Computed values

When TaZrCN (P6₃mc) (on the lattice of TaNbCN) is calculated with GGA-PBEsol, the bulk resistivity at room temperature is 21.1 μΩ cm.
We ran SevenNet-l3i5 (machine-learned potential) on V3Nb (P4/mmm) and found that its wavenumber of the lowest-lying optical phonon at the Brillouin zone centre (negative if imaginary) is 118.4 cm-1.
When NiPt₃Al₈ (Pm3̄m) is calculated with r²SCAN, the DOS near E_F (about ±0.4 eV) is 0.393 states/eV per atom.
When dipotassium monosulfide (P4₂/mnm) is calculated with OFR2, the volume is 39.4 Å³/atom. Measurements on K2S (Fm-3m) find a volume of 33.65 Å³/atom (diffraction).
When FePt4 (C2/m) is calculated with GGA-PBEsol, the volume is 14.5 Å³/atom.
When molybdenum diphosphide (C2/m) (at 12 GPa) is calculated with HSE (remark: without LO-TO splitting), the ω_max(Γ) is 559 cm-1.
We ran LDA on BaLaTi₂O₆ (P4/mmm) and found that its DOS near E_F (about ±0.2 eV) is 0.265 states/eV per atom.
We ran HSE on TiTaGaAl (Pmmm) and found that its volume is 16.0 Å³/atom.
We ran GGA-PBEsol on LuScIn (P4/nmm) and found that its heat of formation is -0.31 eV per atom.
When diamond cubic elemental tin is calculated with LDA, the DOS near E_F (about ±0.4 eV) is 0.053 states/eV per atom.
When Fe2Co (P-3m1) is calculated with optPBE-vdW, the DOS near E_F (about ±0.2 eV) is 0.429 states/eV per atom, the spin polarization ratio near the Fermi energy is -27.01 % and the largest on-site spin moment is 2.679 μ_B.
When MoRu₇ (Fmm2) is calculated with PET-MAD-S 1.6 (machine-learned potential), the wavenumber of the lowest-lying optical phonon at the Brillouin zone centre (negative if imaginary) is 98.68 cm-1.
We ran HSE on MgHfZn₂ (Fm3̄m) (on the lattice of MgTiZn2) and found that its DOS near E_F (about ±0.2 eV) is 0.224 states/eV per atom and its Fermi-surface average of v_F is 7.329 10⁵ m/s.
We ran LDA on Au₃Co₂NiO₆ (C2/m) (remark: not the ground state) and found that its total magnetic moment per atom is 0.07 μB/atom.
When SnGe₂C (R3m) is calculated with BEEF-vdW, the DOS near E_F (about ±0.2 eV) is 0.076 states/eV per atom.
We ran rev-vdW-DF2 on AsSCl (P3m1) (on the lattice of SbSCl) and found that its nearest-neighbor distance averaged over all atoms is 2.639 Å and its ⟨d_NN⟩ (As site, 6-fold coordination) is 2.671 Å.
We ran HISS on Rb₂AuCuSe₂ (C2/m) (+1% uniaxial strain along [001]) and found that its calculated E_g (direct) is 2.709 eV.
When FrCsRb₂Pt₂H₄ (Amm2) is calculated with r²SCAN, the volume is 25.3 Å³/atom.
When GaBP2 (P3m1) (-3% biaxial strain in the (0001) plane) is calculated with GGA-PBEsol, the strain energy E_s is 23.11 meV atom⁻¹ and the mean in-plane stress σ_∥ (positive = tensile) is -8.357 GPa.
We ran TPSSh on Mg₂Zn₂STe₂Se (Pm) (on the lattice of Cd2Zn2STe2Se) and found that its calculated E_gap is 1.67 eV.
When Hf2ZrTiN4 (P3m1) is calculated with HSEsol, the calculated E_gap is 0.00 eV.
We ran GAM on Li3TaO4 (I-42m) and found that its wavenumber of the lowest-lying optical phonon at the Brillouin zone centre (negative if imaginary) is 246.0 cm-1, its average high-frequency dielectric constant is 2.940, its directionally averaged long-wavelength refractive index is 1.715 and its refractive index difference n_e − n_o is -0.010.
When indium orthotantalate (Cmmm) (+1.5% shear strain between [010] and [100]) is calculated with r2SCAN+D3(BJ)-ATM (remark: without LO-TO splitting), the ω_max(Γ) is 816 cm-1. In experiments on unstrained InTaO4 (P2/c), the highest zone-centre phonon is 829 cm⁻¹ (powder, Raman scattering).
We ran r2SCAN+SOC on MoGeSi (C2/c) and found that its volume is 14.2 Å³/atom.
When BN (F-43m) (+1.5% shear strain between [110] and [001]) is calculated with TASK, the calculated E_g (direct) is 10.12 eV. When BN (hexagonal layered, P63/mmc) is measured, the smallest direct gap is 6.36 eV (film, 300 K, photocurrent excitation spectroscopy).
When Pd₂AuSn₂ (P3m1) (at 3 GPa) is calculated with PET-OMat-S (machine-learned potential), the volume is 19.6 Å³/atom.
We ran GGA-PBEsol on Rb₂NaInF₆ (I4/m) and found that its calculated E_g (direct) is 5.470 eV.
We ran GGA-PBEsol on NbWAl (I4mm) (on the lattice of VWAl) and found that its DOS near E_F (about ±0.2 eV) is 0.549 states/eV per atom, its Fermi-surface average of v_F is 4.121 10⁵ m/s, its Drude plasma energy ħω_p averaged over directions is 4.341 eV, its intraband plasma frequency ω_p (E ∥ ab) is 4.197 eV, its Drude plasma frequency for light polarized along c is 4.616 eV and its direction-averaged resistivity scaling figure of merit (ρ_0λ) is 12.62 10⁻¹⁶ Ω m².
When MgB2SiO6 (R-3) is calculated with r²SCAN, the crystal density is 3.455 g/cm³, the nearest-neighbor distance averaged over all atoms is 1.493 Å, the lattice parameter a is 4.487 Å, the length of lattice vector c is 14.06 Å and the ⟨d_NN⟩ (Mg site, 6-fold coordination) is 2.116 Å.
When K₂CaMgAs₂ (P4̄m2) is calculated with HSE, the calculated E_g (direct) is 1.948 eV, the Hill shear modulus is 15.89 GPa, the Young's modulus (Voigt–Reuss–Hill average) is 39.83 GPa, the c11 is 56.57 GPa, the c12 is 10.51 GPa and the c13 is 16.22 GPa.
When In₂Ga₂AlAs₅ (Imm2) (on the lattice of In2Ga2AlSb5) is calculated with GGA-PBEsol (remark: without LO-TO splitting), the ω_max(Γ) is 261 cm-1.
We ran DD-r2SCANH on I₈BrCl₃ (P1) (-2.25% biaxial strain in the (100) plane, other dimensions held) and found that its calculated E_gap is 2.56 eV.